Simulation summary

[DFT-HSE06] InGaAl8As4P6 (space group Pm), +1.5% biaxial strain in the (001) plane, other dimensions held: calculated VBM–CBM gap = 2.15 eV
[DFT (LDA)] Al2SeS (space group P-3m1): frequency of the lowest Γ-point optical mode (negative values denote imaginary frequencies) = 23.12 cm-1
[DFT-PBEsol] ZrSiTe, sheet, +1% uniaxial strain along a shortest lattice vector: frequency of the lowest Γ-point optical mode (negative values denote imaginary frequencies) = 65.82 cm-1
[optB88-vdW] hcp Ta (space group P6_3/mmc) (remark: doubtful): average Fermi velocity = 4.557 10⁵ m/s
[PBEsol+DMFT] VSe (space group P6_3/mmc), (10-10)-plane biaxial strain: +2.4% (remark: not the ground state): long-time d-shell moment in the paramagnet (maximum over sites) = 2.972 μ_B, largest instantaneous d-shell magnetic moment = 3.114 μ_B
[PET-OMAD-S (machine-learned potential)] Ta5Cd2C3 (space group R-3m): G_VRH = 81.98 GPa, Hill Young's modulus EH = 210.1 GPa, c11 = 280.9 GPa, c12 = 93.70 GPa, c13 = 114.8 GPa, c33 = 234.6 GPa
[DFT-r2SCAN] PdSn4 (space group Ccce), (001) plane strained biaxially by +3%, remaining dimensions unchanged (remark: doubtful): DOS within ~0.2 eV of EF = 0.402 states/eV per atom, strain energy = 17.09 meV/atom
[DFT-PBEsol] InBi (space group P4_2/mnm): atomic volume = 40.1 Å^3/atom [experiment: InBi (P4/nmm): volume = 29.88 Å³/atom (diffraction)]
[vdW-DF-cx] Ag8Pd (space group P-3m1) (remark: doubtful: it includes the strain energy of another functional's geometry): formation energy = -0.01 eV/atom
[PET-OMat-S (machine-learned potential)] LaIr3B (space group Pm-3m): atomic volume = 16.0 Å^3/atom
[DFT-HSE06] YLuIn2Al4 (space group P4/mmm): DOS within ~0.2 eV of EF = 0.327 states/eV per atom, G_VRH = 53.32 GPa, Hill Young's modulus EH = 128.2 GPa, c11 = 141.3 GPa, c12 = 36.07 GPa, c13 = 36.63 GPa
[DFT-r2SCAN] Ta3Zr2Fe2 (space group C2/m), (001)-plane biaxial strain: -2.4%: calculated VBM–CBM gap = 0.00 eV
[DFT-PBEsol] FeAu2In (space group Pmmm): magnetic moment per atom = 0.00 μB per atom
[DFT-r2SCAN] MnFe9CoPt (space group P4mm): DOS within ~0.4 eV of EF = 0.591 states/eV per atom, near-EF spin polarization = -54.44 %, highest spin magnetic moment among all atomic sites = 3.338 μ_B
[DFT-HSE06] Hf4C2TeSe (space group P-6m2): formation energy = -1.13 eV/atom
[MACE-MPA-0 (machine-learned potential)] Sc4O3 (space group I4/mmm): atomic volume = 13.2 Å^3/atom
[rev-vdW-DF2] TiSn2S4Se2 (space group P-3m1) (remark: doubtful: the gap is so narrow that the bands may be inverted): electron band mass = 0.80 m₀
[N12] Mn5Pd (space group P-3m1), fixed Co5Pd cell (remark: doubtful): DOS within ~0.2 eV of EF = 1.391 states/eV per atom, near-EF spin polarization = 11.34 %, highest spin magnetic moment among all atomic sites = 0.656 μ_B
[TPSS] MnIrCoSn (space group F-43m): atomic volume = 14.5 Å^3/atom
[rev-vdW-DF2] HfW2O8 (space group P-3m1), (0001)-plane biaxial strain: +2%: strain energy = 4.832 meV/atom, half-trace of the in-plane stress tensor (compression negative) = 2.021 GPa
[DFT (LDA)] Li2Au2SeS (space group C2/m): calculated VBM–CBM gap = 1.55 eV
[DFT-PBEsol] Ru3Ni2Al5 (space group P2/m): DOS within ~0.2 eV of EF = 0.227 states/eV per atom
[PET-OMat-S (machine-learned potential)] FeCoPt5 (space group R3m) (remark: without LO-TO splitting): highest-frequency Γ mode without LO–TO splitting = 266 cm-1
[WC] TlMnF3 (space group Pm-3m): magnetic moment per atom = 0.00 μB per atom